{"formula": "Sc₆SbAs₃S₂", "sg": "No. 2", "case": "Y_Sc (next to 3 As, 2 S and 1 Sb), 1 out of 18", "xc": "HSE06", "ΔE_sub [eV]": -0.32}
{"formula": "HfTi3Ga2", "sg": "Pmc21", "case": "neutral Ti-on-Ga antisite (next to 1 Hf and 8 Ti), 24-atom cell", "xc": "LDA", "DOS within ~0.4 eV of EF [states/eV per atom]": 1.246}
{"formula": "Ge2STe", "sg": "R3m", "xc": "MACE-MPA-0 (machine-learned potential)", "E_f [eV/atom]": -0.13}
{"formula": "La2Zn5Al3", "sg": "P-4m2", "xc": "r2SCAN", "lattice parameter a [angstrom]": 4.339, "c-axis length [angstrom]": 10.57}
{"formula": "ScCo₄Sb₂", "sg": "No. 136", "case": "Lu_Sc, 1 out of 4", "xc": "r2SCAN", "lattice parameter a [angstrom]": 7.346, "c-axis length [angstrom]": 4.094, "mean dopant-site bond length (CN = 18) [angstrom]": 3.251, "volumetric strain based on volume per atom [%]": 0.873}
{"formula": "HfV₂P(100) surface", "sg": "No. 63", "case": "5.0 Å slab", "xc": "r2SCAN", "work function Φ [eV]": 3.57}
{"formula": "Ru3PtAl4", "sg": "R-3m", "xc": "PBEsol", "E_f [eV/atom]": -0.81}
{"formula": "PdTeO₃", "sg": "No. 11", "xc": "PBEsol", "harmonic mean of the directional hole effective masses [m0]": 1.484}
{"formula": "CaMg2PAs", "sg": "P3m1", "case": "neutral P-on-As antisite, 45-atom cell", "xc": "PBEsol", "computed largest gap near EF [eV]": 1.214, "computed energy separation between the highest filled and lowest empty states [eV]": 1.214}
{"formula": "ordered Sr₁.₅Ca₂.₅NiS₆", "sg": "No. 155", "xc": "PET-OMat-S (machine-learned potential)", "E_f [eV/atom]": -1.50}
{"formula": "La8As5P", "sg": "I-4", "xc": "HSE06", "E_f [eV/atom]": -1.52}
{"formula": "In4Se3S2", "sg": "C2/m", "case": "Ge substituting for In (next to 3 S and 3 Se), 1 in 12", "xc": "rMS-RPBEl", "DOS within ~0.4 eV of EF [states/eV per atom]": 0.223}
{"formula": "UCu₂P₂", "sg": "No. 164", "xc": "rev-vdW-DF2+SOC", "DOS within ~0.2 eV of EF [states/eV per atom]": 0.888, "highest spin moment of any atom [μ_B]": 1.692, "max. abs. orbital moment on a single atom [μ_B]": 1.954, "measured": "ordered moment = 2 μB (for U)"}
{"formula": "La₃Ru", "sg": "No. 62", "xc": "HSE06", "DOS within ~0.4 eV of EF [states/eV per atom]": 0.851}
{"formula": "Ag2GeSTe2", "sg": "Cmc21", "case": "(010) surface, 10.9 Å film", "xc": "TM", "electron affinity (EA) [eV]": 4.48}
{"formula": "Hf₂TeSH₂Br₂", "sg": "No. 6", "xc": "optPBE-vdW", "enthalpy of mixing ΔH_mix from the R3m end members HfSHBr and HfTeHBr [meV/atom]": 2.969}